Computed values

When orthorhombic Co2Dy2Mg (#71) is calculated with r²SCAN, the volume is 19.8 Å³ per atom. When rhombohedral platinous sulfide (PtS) (#166) is calculated with r2SCAN+rVV10, the volume is 17.6 Å³ per atom. Measurements on PtS (P42/mmc) find a volume of 18.36 Å³/atom (diffraction). We ran r2SCAN+rVV10 on tetragonal Cu4Ge6Zr3 (#139) and found that its volume is 15.9 Å³ per atom. When monoclinic BiInS2Se (#11) is calculated with HSE06, the volume is 27.1 Å³ per atom. When tetragonal LuSiTi (#129) is calculated with r²SCAN, the volume is 19.5 Å³ per atom. We ran HSE06 on orthorhombic strontium thioaluminate (SrAl2S4) (#70) and found that its volume is 23.5 Å³ per atom. When tetragonal Al3Fe4Ge (#123) is calculated with r²SCAN, the volume is 12.3 Å³ per atom. We ran r²SCAN on monoclinic C3Nb2Zr (#12) and found that its volume is 11.8 Å³ per atom. When tetragonal BaBi2Zn (#139) is calculated with r²SCAN, the volume is 32.4 Å³ per atom. We ran r²SCAN on Ba2ScPaO6 (Fm-3m) and found that its volume is 15.7 Å³ per atom. We ran r2SCAN+U on orthorhombic Fe2MgO9Sb2 (#62) and found that its volume is 13.3 Å³ per atom. We ran r²SCAN on HeNb10Si6 (P-62m) (no spin) and found that its volume is 15.5 Å³ per atom.